DFT results

Calculations on CsCl-type thallous bromide with HSE06 hybrid DFT yield a theoretical least direct gap of 2.68 eV. In experiments on TlBr (Pm-3m), the smallest direct gap is 3.05 eV (optical). Calculations on 2H-aluminum nitride with BEEF-vdW yield a bulk modulus of 193 GPa. In the lab, it shows a bulk modulus of 211 GPa.